Simulation summary

PBE+D3(BJ) run on NaCsGeBr6 (space group F-43m) finished: calculated band gap = 0.25 eV
PBE0@PBE run on rhombohedral B2O3 (space group R-3c), +1% biaxial strain in the (0001) plane finished: calculated band gap = 7.32 eV [observed: unstrained B2O3 (amorphous): optical gap 7.2 eV]
TPSS run on SSeI4 (space group Cmmm), at 2 GPa finished: calculated band gap = 0.49 eV
optB88-vdW run on rhombohedral Ga2O3 (space group R3m) finished: calculated band gap = 1.63 eV [observed: Ga2O3 (C2/m): band gap 4.9 eV (bulk)]
LAK run on monoclinic W3MoS4Se4 (space group Cm), -0.8% biaxial strain in the (100) plane finished: calculated band gap = 1.04 eV
DFT-PBE run on rutile-type IrO2, -2.4% uniaxial strain along [100], other dimensions held finished: calculated band gap = 0.00 eV [observed: unstrained IrO2 (rutile, P42/mnm): band gap 0 eV (metallic, no gap)]
HSEsol run on monoclinic B2NP (space group Cm) finished: calculated band gap = 0.77 eV
DFT (LDA) run on hexagonal ReRu3 (space group P6_3/mmc) finished: calculated band gap = 0.00 eV
DFT (LDA) run on orthorhombic Ti3MoIrCu5 (space group Amm2), at 8 GPa finished: calculated band gap = 0.00 eV
HSE06@PBE run on cubic CsI, -2.4% biaxial strain in the (110) plane finished: calculated band gap = 4.59 eV [observed: unstrained CsI (Pm-3m): band gap 6.4 eV]
rSCAN run on orthorhombic IrPdSi2 (space group Pmn2_1), +3% biaxial strain in the (001) plane finished: calculated band gap = 0.00 eV
HSE03 run on monoclinic VCuBr2F (space group P2/m) finished: calculated band gap = 1.86 eV
DFT-HSE06 run on orthorhombic GeSi2O6 (space group C222), at 6 GPa finished: calculated band gap = 6.75 eV
HSE06@PBE run on alpha-GeS, -2% uniaxial strain along [001] (remark: doubtful: the k-points may have missed a band edge, or a crossing of bands) finished: calculated band gap = 1.52 eV [observed: unstrained GeS (orthorhombic, Pnma): band gap 1.65 eV (direct)]
vdW-DF-C09 run on tetragonal NaLaVO4 (space group I4mm), +5.4% shear strain between [001] and [100] finished: calculated band gap = 0.00 eV
HSE06@PBE run on In2GeSnO7 (space group Cm) finished: calculated band gap = 3.34 eV
DFT (LDA) run on orthorhombic ZrVSi2 (space group Pmn2_1), +3.6% shear strain between [001] and [010] finished: calculated band gap = 0.00 eV
HSE06@PBE run on rhombohedral ordered Ga0.5Al0.5Sb (space group R3m), -0.75% uniaxial strain along [0001] finished: calculated band gap = 0.81 eV
DFT-PBE run on monoclinic MgHfTa2O8 (space group P2), on the lattice of MgTiTa2O8 finished: calculated band gap = 3.97 eV
HSE06@PBE run on LiBF4 (space group P-43m) finished: calculated band gap = 10.91 eV
PBE+D3(BJ) run on Ge2CO2, free-standing 2D crystal finished: calculated band gap = 1.74 eV
DFT-PBEsol run on rock-salt AgCl (space group Fm-3m), +3% shear strain between [001] and [110] finished: calculated band gap = 0.69 eV [observed: unstrained AgCl (Fm-3m): band gap 3.0 eV]
DFT-r2SCAN run on tetragonal SmPd2Ga2 (space group I4/mmm) finished: calculated band gap = 0.00 eV
DFT-PBE run on cubic Cu4Mg4AsP3 (space group P-43m) finished: calculated band gap = 0.50 eV
DFT (LDA) run on delafossite CuYO2 (space group R-3m) finished: calculated band gap = 2.60 eV [observed: CuYO2 (phase not stated): optical gap 3.5 eV]
HSE06@PBE run on trigonal ordered Ga0.75Al0.25P (space group P3m1), on the lattice of Ga3AlAs4 finished: calculated band gap = 1.77 eV
PBE0 run on delafossite ScCuO2 (space group R-3m), -1.2% uniaxial strain along [0001] finished: calculated band gap = 4.39 eV [observed: unstrained ScCuO2 (3-layer polytype, R-3m): optical gap 3.88 eV (powder, UV-vis absorption spectra)]
HSE06@PBE run on cubic CsHgF3 (space group Pm-3m), on the lattice of CsPbF3 finished: calculated band gap = 2.55 eV
HSE06@PBE run on Y3TlZnP4 (space group P-43m), +1.6% uniaxial strain along [111] finished: calculated band gap = 1.45 eV
DFT-r2SCAN run on rhombohedral MgZnSi2O6 (space group R3) finished: calculated band gap = 5.67 eV
PBEsol0 run on Pb2HfTiO6 (space group P4/mmm), started as Pmmm finished: calculated band gap = 3.50 eV
PBE0@PBE run on trigonal ordered In0.5Al0.5N (space group P3m1) finished: calculated band gap = 2.68 eV [observed: In0.5Al0.5N (alloy, wurtzite, P63mc): optical gap 2.56 eV (film, sputtered on sapphire, degenerate n-type 10^20-10^21 cm-3, Burstein-Moss shifted)]